Calculated properties

Mg2CdAs2 (magnesium cadmium arsenide) (P-4m2) by MACE-MPA-0 (machine-learned potential) -> elastic constant C44 23.15 GPa
RuCoAl2 intermetallic (P4/mmm) by SevenNet-0 (machine-learned potential) -> elastic constant C44 72.97 GPa, Poisson's ratio (Hill) 0.369, polycrystalline longitudinal sound velocity 6.192 km/s, S-wave velocity of the polycrystalline material 2.822 km/s, elastic-constant Debye temperature TD 406.1 K
β-tin nitride by r2SCAN -> elastic constant C44 35.84 GPa, Poisson's ratio (Hill) 0.362, Vickers hardness predicted by an empirical model 5.791 GPa, polycrystalline longitudinal sound velocity 5.491 km/s, S-wave velocity of the polycrystalline material 2.555 km/s, elastic-constant Debye temperature TD 335.5 K [observed: Sn3N4 (Fd-3m): Vickers hardness 11 GPa (load 1 N)]
InAlPSb (P3m1) by PET-OMat-S (machine-learned potential) -> elastic constant C44 22.18 GPa, Poisson's ratio (Hill) 0.276, Vickers hardness predicted by an empirical model 4.125 GPa, polycrystalline longitudinal sound velocity 4.516 km/s, S-wave velocity of the polycrystalline material 2.511 km/s, elastic-constant Debye temperature TD 273.5 K
Zr4AlPb intermetallic (P-6m2) by SevenNet-0 (machine-learned potential) -> elastic constant C44 12.40 GPa, Poisson's ratio (Hill) 0.415, polycrystalline longitudinal sound velocity 3.895 km/s, S-wave velocity of the polycrystalline material 1.482 km/s, elastic-constant Debye temperature TD 178.2 K
WPdSi (tungsten palladium silicide) (P-62m) by PET-OMat-S (machine-learned potential) -> elastic constant C44 132.7 GPa, Γ-point frequency of the computational cell's topmost phonon branch 404.3 cm⁻¹
ordered Ga0.2Al0.8N (R3m) by MACE-MPA-0 (machine-learned potential) -> elastic constant C44 97.31 GPa, Poisson's ratio (Hill) 0.257, Vickers hardness predicted by an empirical model 16.88 GPa
NaYBi (I4/mmm) by MACE-MPA-0 (machine-learned potential) -> elastic constant C44 17.42 GPa
CaWO4 (I41/a) by PBEsol -> elastic constant C44 29.32 GPa, Poisson's ratio (Hill) 0.325, polycrystalline longitudinal sound velocity 4.475 km/s, S-wave velocity of the polycrystalline material 2.279 km/s, elastic-constant Debye temperature TD 325.1 K [observed: C44 34 GPa (single crystal, 293 K), Poisson's ratio 0.29, longitudinal speed of sound 4.697 km/s (tetragonal, 293 K, Hill average of single-crystal elastic constants), transverse speed of sound 2.466 km/s (tetragonal, 293 K, Hill average of single-crystal elastic constants), Debye temperature 348.1 K (tetragonal, 295 K, from elastic constants, Hill average of single-crystal elastic constants)]
ordered In0.4Al0.6P0.4As0.6 (R3m) by PET-OMat-S (machine-learned potential) -> elastic constant C44 30.66 GPa
Ni3Ge2 (nickel germanide) (P-6m2) by PET-OMat-S (machine-learned potential) -> elastic constant C44 40.93 GPa, Poisson's ratio (Hill) 0.358, polycrystalline longitudinal sound velocity 5.265 km/s, S-wave velocity of the polycrystalline material 2.478 km/s, elastic-constant Debye temperature TD 351.7 K
Co2AlPb2 intermetallic (P-3m1) by SevenNet-l3i5 (machine-learned potential) -> elastic constant C44 17.23 GPa